First-principles data

compound  space group  case  theory  result  experiment
ZnBe2N2  I4/mmm  -  PBEsol  heat of formation -0.73 eV per atom  -
antifluorite Li2Te  Fm-3m  -  HSE06  calculated band gap Eg 3.20 eV  -
UCu2Si2  I4/mmm  -  r2SCAN  maximum local magnetic moment 2.35 Bohr magnetons; volume magnetization μ0M 0.00 T; absolute DOS spin polarization at EF 0.0 %; ferromagnetic stabilization energy relative to the lowest competing magnetic order -4 meV per magnetic atom  ordered moment = 2 μB (for U, neutron powder diffraction), saturation moment per atom = 0.31 μB (single crystal, 4.2 K, magnetisation)
Na2B3O  I4/mmm  -  PBEsol, harmonic  softest optical mode frequency at q = 0 in GGA-PBEsol (negative if unstable) 123 cm^-1; GGA-PBEsol frequency of the top Gamma-point phonon excluding the LO shift 1203 cm^-1; lowest phonon frequency at cell-doubling q-points (PBEsol, negative if imaginary) -72 cm^-1; most negative phonon frequency (PBEsol, 0 if no imaginary modes) -72 cm^-1; maximum lattice vibrational frequency at the PBEsol level 1224 cm^-1  -
CuCoO3  R-3  -  r2SCAN  total magnetic moment per atom 0.00 μB per atom  -
Na3TiF8  Cmcm  -  r2SCAN  calculated density 2.80 g cm⁻³; decomposition energy (negative if stable) 25 meV atom⁻¹; cohesion energy 4.32 eV per atom  -
CuNiF5  C2  -  r²SCAN+U  cell volume per atom 10.8 Å^3/atom  -
CsCo2Te2  Cmmm  -  r2SCAN  cell volume per atom 27.9 Å^3/atom  -
Rb2PtC2  P-3m1  -  PBEsol, quasi-harmonic to first order  mean linear thermal expansivity at 300 K calculated with the PBEsol functional 20.1 ppm/°C; average Grüneisen parameter at 300 K (PBEsol) 1.19; (∂P/∂T)_V at 300 K from PBEsol 1.59 MPa/K; PBEsol linear CTE along a at 300 K 33.1 ppm/°C; b-axis coefficient of thermal expansion αb at 300 K calculated with PBEsol 33.1 ppm/°C; PBEsol linear thermal expansion coefficient along the c axis at 300 K -5.9 ppm/°C  -
ReO2  P21/c  -  r2SCAN  occupied O p-band center -6.24 eV  -
ZnFe(CO3)2  R-3  -  r²SCAN+U  calculated density 4.19 g cm⁻³; decomposition energy (negative if stable) 0 meV atom⁻¹  -
FeNiAl2  Fm-3m  double counting: fixed, kelvin: 600  PBEsol+DMFT at 600 K with a fixed double counting  relative DMFT spectral weight of the magnetic ions at the poorer gap edge (taken as 0 for no gap or a gap set by a wide band) 0.0 %  -